Crystal, Space group, System, Method, Remark, Result, experiment
W5Ge3, P63/mcm, -, PET-OMat-S (machine-learned potential), -, second-order elastic constant C44 47.69 GPa; Poisson's ratio (Hill) 0.374; polycrystalline longitudinal sound velocity 4.418 km/s; polycrystalline shear wave velocity 1.980 km/s; elastic-constant Debye temperature T_D 265.8 K, -
GeBiSb₃Te₇, P3m1, -0.75% isotropic strain within the (0001) plane, rev-vdW-DF2, -, cell volume per atom 31.8 Å³ per atom, -
Ni₄AgCuSn₂, Pm, +3% [001]/[010] shear strain, DFT (PBEsol), -, density of states within about 0.2 eV of the Fermi energy 0.604 states/eV per atom; elastic strain energy 1.898 meV atom⁻¹; shear stress τ 1.463 GPa, -
rock-salt CsBr, Fm-3m, -, LAK, doubtful, hole effective mass (harmonic mean over directions) 1.550 m₀, -
InH₂F, P4/mmm, -, DFT (PBEsol), without LO-TO splitting, top zone-centre optical mode 1627 cm-1, -
SrPbZrNbO₆, P4mm, under 5 GPa pressure, revTPSS, -, density of states within about 0.2 eV of the Fermi energy 0.350 states/eV per atom, -
ordered Sn₀.₂Ge₀.₇Si₀.₁, R3m, -, MACE-MPA-0 (machine-learned potential), -, Hill-averaged shear modulus G_H 28.95 GPa; Hill-averaged Young's modulus 75.35 GPa; second-order elastic constant C11 107.6 GPa; second-order elastic constant C12 44.76 GPa; second-order elastic constant C13 36.75 GPa; second-order elastic constant C33 117.3 GPa, -
B2 NiGa, Pm-3m, -, DFT (PBEsol), -, density of states within about 0.2 eV of the Fermi energy 0.424 states/eV per atom; average electron speed at the Fermi level 7.360 10⁵ m/s, -
Ge₅Sn₇, P3m1, -, MACE-MPA-0 (machine-learned potential), without LO-TO splitting, top zone-centre optical mode 218 cm-1, -
ordered ZrSi₀.₅Ge₀.₅, Pmn2₁, -3% isotropic strain within the (001) plane, AM05, -, density of states within about 0.2 eV of the Fermi energy 0.271 states/eV per atom, -
As₂Te₂S, R3m, -, SevenNet-l3i5+D3(BJ) (machine-learned potential), without LO-TO splitting, top zone-centre optical mode 236 cm-1, -
Co3NiSi8, I4/mmm, +0.75% uniaxial strain along [110], r2SCAN meta-GGA, -, density of states within about 0.4 eV of the Fermi energy 0.259 states/eV per atom, -
Ba₄Bi₃, I-43d, +0.75% isotropic strain within the (111) plane, PW91, doubtful, density of states within about 0.4 eV of the Fermi energy 0.611 states/eV per atom, -
Cd5SeTe4, R3m, -, optB88-vdW, doubtful: it includes the strain energy of another functional's geometry, E_f -0.35 eV/atom, -
Ba₂TiSnO₆, Amm2, under uniaxial strain of -2% in the [001] direction, SevenNet-l3i5+D3(BJ) (machine-learned potential), -, cell volume per atom 13.6 Å³ per atom, -
MgZnSSe, P3m1, -1% biaxial strain in the (0001) plane, MACE-MPA-0 (machine-learned potential), -, elastic strain energy 1.548 meV atom⁻¹; average in-plane stress (tensile positive) -1.065 GPa, -
beta-Ge₃N₄, -, -, DFT (PBEsol), -, computed minimum direct band gap 2.088 eV, -
β-FeB, Pnma, -1.6% isotropic strain within the (001) plane, PET-OMat-S (machine-learned potential), -, elastic strain energy 5.824 meV atom⁻¹; average in-plane stress (tensile positive) -7.501 GPa, -
In₃P₂As, P3m1, -, MS2, -, cell volume per atom 26.5 Å³ per atom, -
KInP₂O₇, C2, -, MACE-MPA-0 (machine-learned potential), -, lowest zone-centre optic mode frequency (negative when imaginary) 33.55 cm-1, -
Cd₂ZnSeTe₂, P3m1, -, DFT (PBEsol), -, unit cell dimension a 4.394 angstrom; cell parameter along the c axis 10.80 angstrom; crystal density 5.745 g cm⁻³; mean nearest-neighbour distance 2.639 angstrom; d_min(Zn–first shell) 2.625 angstrom; distance from zinc to the furthest atom in its first coordination sphere 2.663 angstrom, -
ordered Sr₀.₅Ca₀.₅SnO₃, Imm2, -, r2SCAN meta-GGA, -, cell volume per atom 13.0 Å³ per atom, -
ordered Ta₀.₅Nb₀.₅C, R-3m, -, DFT (PBE), -, density of states within about 0.2 eV of the Fermi energy 0.369 states/eV per atom, -
KLaRu₂O₆, I-42m, +0.75% isotropic strain within the (001) plane, r2SCAN meta-GGA, -, (001) out-of-plane strain -0.524 %, -
ordered WS₀.₅SeTe₀.₅, P3m1, "P3m1 ordering, 17% unlike pairs", HSEsol, doubtful: a label or description may not fit the structure that was computed, computed band gap E_g 0.41 eV, -
ordered W₀.₅Mo₀.₅Se₀.₇₅Te₁.₂₅, P3m1, "ε = +2% along [0001], all other strain components zero", HSE06@PBE, -, computed band gap E_g 0.93 eV, -
C, -, "sheet, +4% uniaxial strain in its plane, at right angles to a shortest lattice vector, other dimensions held", LCBOP (force field), -, "elastic strain energy 39.47 meV atom⁻¹; σ_2D (uniaxial, tensile positive) 11.56 N/m", -
ZnGeN₂, R3m, -, revPBE+D3(BJ), without LO-TO splitting, top zone-centre optical mode 754 cm-1, "ZnGeN2 (Pna21): highest zone-centre phonon = 785.9 cm⁻¹ (single crystal, polarized micro-Raman)"
NaAlTe2, I4/mcm, +1.5% uniaxial strain along [100], PBE+D4, -, elastic strain energy 0.046 meV atom⁻¹; axial stress under uniaxial loading (tensile positive) 0.054 GPa, -
rhombohedral perovskite KNbO₃, -, +1% isotropic strain within the (0001) plane, CHGNet 0.3.0 (machine-learned potential), -, elastic strain energy 1.619 meV atom⁻¹; average in-plane stress (tensile positive) 1.815 GPa, -
YMoSe₃, P3m1, "(0001) in-plane biaxial strain of +3.6%, no out-of-plane cell relaxation", PBE+D3(BJ), -, computed band gap E_g 0.00 eV, -
Cd5Se2Te3, R3m, +1.12% shear strain between [1-100] and [11-20], DFT (PBE), -, elastic strain energy 0.203 meV atom⁻¹; shear stress τ 0.177 GPa, -